Calculated properties

[r2SCAN meta-GGA] Ga2 Ni1 Y6 [P6̄2m]: net moment = 0.32 μB/atom
[r2SCAN meta-GGA] LaCo3SiB [P6/mmm]: net moment = 0.00 μB/atom
[r2SCAN meta-GGA] Mn1 Na3 Se6 Zr2 [C2/m]: net moment = 0.00 μB/atom
[r2SCAN meta-GGA] Cu1 Mn1 Zr2 [P4/mmm]: net moment = 0.49 μB/atom
[r2SCAN meta-GGA] CeRuPO [P4/nmm]: net moment = 0.18 μB/atom; vs measured: saturation moment per atom 0.3 μB (tetragonal ZrCuSiAs type, single crystal, in a saturating field, in the basal plane, magnetization)
[r2SCAN meta-GGA] F3 O3 Tc2 [R3̄]: net moment = 0.00 μB/atom
[r2SCAN meta-GGA] La1 Mn4 Si2 [P4₂/mnm]: net moment = 0.00 μB/atom
[r2SCAN meta-GGA] K2 Mg1 Np1 O6 [Fm3̄m]: net moment = 0.10 μB/atom
[r2SCAN meta-GGA] Fe7 Ta2 [Fmmm]: net moment = 1.68 μB/atom
[r2SCAN meta-GGA] Ag2PdF8 [C2/m]: net moment = 0.00 μB/atom
[r2SCAN+rVV10] Br6 Li1 Ru1 Tl1 [P312]: net moment = 0.00 μB/atom
[r2SCAN+rVV10] RbAgNpTe3 [Cmcm]: net moment = 0.00 μB/atom
[r2SCAN meta-GGA] P2 V3 [Pnma]: net moment = 0.00 μB/atom
[r2SCAN meta-GGA] Ce2Ni4GeSi3 [P-4m2]: net moment = 0.00 μB/atom
[r2SCAN meta-GGA] Eu2 O7 Ta2 [Cmcm]: net moment = 1.25 μB/atom
[r2SCAN meta-GGA] Ce1 N4 Na2 Np1 [P2/m]: net moment = 0.00 μB/atom
[r2SCAN+U] Rb2AgPuBr6 [P21/c]: net moment = 0.50 μB/atom
[r2SCAN meta-GGA] Ti4Zn3Al2 [C2/m]: net moment = 0.00 μB/atom
[r2SCAN meta-GGA] La5Sn2Ge [Pbam]: net moment = 0.34 μB/atom
[r2SCAN+rVV10] Pu2 Sc1 Se6 Tl3 [C2/m]: net moment = 0.00 μB/atom
[r2SCAN+U] MgAl4VO8 [R3m]: net moment = 0.00 μB/atom
[r2SCAN+rVV10] Br1 H1 Se1 U1 [R3m]: net moment = 0.50 μB/atom
[r2SCAN meta-GGA] Ca4 Cu5 O10 [Cmme]: net moment = 0.00 μB/atom
[r2SCAN meta-GGA] cesium hexafluoroosmate(IV) [P3̄m1]: net moment = 0.00 μB/atom